Simulation summary

1. AlSBr [R3m, rhombohedral]: GW (G₀W₀@r²SCAN) theoretical minimum direct band gap 4.834 eV
2. InZn2PN4 [I-4, tetragonal]: HSE theoretical minimum direct band gap 3.294 eV
3. HfAl2F8 [C2/m], +2% biaxial strain in the (010) plane: HSE theoretical minimum direct band gap 4.037 eV, harmonic mean of the directional hole effective masses 1.959 m_0, E_strain 4.404 meV per atom, mean in-plane normal stress in the tension-positive convention 2.915 GPa
4. YSrBaSbO6 [I-4, tetragonal]: DD-PBE0 theoretical minimum direct band gap 6.354 eV
5. hexagonal InGaO3 [P63/mmc]: DD-r²SCANH theoretical minimum direct band gap 4.372 eV [measured: InGaO3 (β-Ga2O3 type, C2/m): band gap = 3.3 eV (approximate)]
6. Sn2HfSe6 [R-3, rhombohedral], biaxially strained by -1% in the (0001) plane: HSE06+D3 theoretical minimum direct band gap 1.330 eV, E_strain 2.243 meV per atom, mean in-plane normal stress in the tension-positive convention -1.302 GPa
7. SnSb4Se7 [P-3m1, trigonal]: vdW-DF2 theoretical minimum direct band gap 0.178 eV
8. Li6Pb4TaNbN8 [C2], on the lattice of Li6Ba4TaNbN8: rMGGAC theoretical minimum direct band gap 1.644 eV
9. CH7Ga3O [P-1, triclinic], biaxially strained by -3.6% in the (010) plane: HSE06+D3(BJ) theoretical minimum direct band gap 3.733 eV, harmonic mean of the directional hole effective masses 0.971 m_0
10. ordered In0.2Sc0.8N [I4/m, tetragonal], biaxially strained by +0.75% in the (001) plane: PBE0 theoretical minimum direct band gap 3.260 eV
11. oxygen (O) [Cmcm, orthorhombic]: DSH theoretical minimum direct band gap 2.991 eV, median energy of optical excitations 4.313 eV
12. Cs2Te3 [Cmc2_1, orthorhombic], under uniaxial strain of +2% in the [100] direction: HSE06@PBE theoretical minimum direct band gap 1.131 eV
13. antifluorite magnesium germanide [Fm-3m, cubic]: GGA-PBEsol (remark: doubtful: the gap is so narrow that the bands may be crossed or inverted) theoretical minimum direct band gap 1.038 eV [measured: smallest direct gap = 1.64 eV]
14. InGaWO6 [P-31c], -1.5% uniaxial strain along [0001], other dimensions held: HSE theoretical minimum direct band gap 4.307 eV, E_strain 2.079 meV per atom, uniaxial stress (tension positive) -3.423 GPa
15. bromoform (CHBr3) [P6_3, hexagonal], at 4.5 GPa: rVV10 theoretical minimum direct band gap 3.061 eV
16. tetragonal CHN, at 1 GPa: M05-2X theoretical minimum direct band gap 11.76 eV
17. LaSO [Cmce, orthorhombic], under biaxial strain of -3.6% in the (010) plane, other dimensions fixed: GGA-PBEsol theoretical minimum direct band gap 2.013 eV
18. chromium disilicide (CrSi2) [Fddd, orthorhombic], [010]–[100] shear strain: +3.38%: HSE theoretical minimum direct band gap 1.062 eV, median energy of optical excitations 4.158 eV, E_strain 7.909 meV per atom, shear stress τ 6.590 GPa [measured: unstrained CrSi2 (P6222): smallest direct gap = 0.67 eV (optical absorption)]
19. Cl [Cmce]: GW (G₀W₀@HSE06) theoretical minimum direct band gap 7.093 eV
20. C4H5N3O2 [P1], -1.5% uniaxial strain along [100]: LDA theoretical minimum direct band gap 2.291 eV
21. LiSb3O4Br2 [Amm2, orthorhombic], biaxially strained by -1% in the (100) plane: DD-RSH-CAM theoretical minimum direct band gap 3.946 eV
22. Ge3Si2C3 [P-6m2, hexagonal]: HSE theoretical minimum direct band gap 0.439 eV
23. Rb2AgAsF6 [Fm-3m]: BLYP theoretical minimum direct band gap 3.240 eV
24. CdK2Rb2P2 [R-3m, rhombohedral]: M06-2X theoretical minimum direct band gap 2.958 eV
25. CdMgSSe [R3m, rhombohedral], under uniaxial strain of -1.5% in the [0001] direction: HSE theoretical minimum direct band gap 2.243 eV, E_strain 1.241 meV per atom, uniaxial stress (tension positive) -1.016 GPa
26. HgLi2SiS3Se [Cm, monoclinic]: LDA theoretical minimum direct band gap 1.979 eV
27. PtZrO4 [I4_1md, tetragonal]: B3PW91 theoretical minimum direct band gap 3.030 eV
28. tin monophosphide (SnP) [R-3m, rhombohedral]: MGGAC theoretical minimum direct band gap 1.016 eV
29. Ca3GeO [Imma, orthorhombic], under uniaxial strain of +2% in the [100] direction, other dimensions fixed: HSE theoretical minimum direct band gap 0.568 eV, E_strain 3.377 meV per atom, uniaxial stress (tension positive) 2.519 GPa [measured: unstrained Ca3GeO (Imma): band gap = 0.8 eV (powder, diffuse reflectance)]
30. ordered In0.8Ga0.2N [I4/m, tetragonal]: HSE theoretical minimum direct band gap 2.127 eV [measured: In0.8Ga0.2N (alloy, P63mc): band gap = 0.98 eV (film, 10 K, photoluminescence)]
31. BiInTe3 [R3m]: HISS+SOC theoretical minimum direct band gap 0.371 eV, harmonic mean of the directional hole effective masses 0.148 m_0
32. BaSr2CdTe4 [P2/m]: MS-PBEl theoretical minimum direct band gap 0.989 eV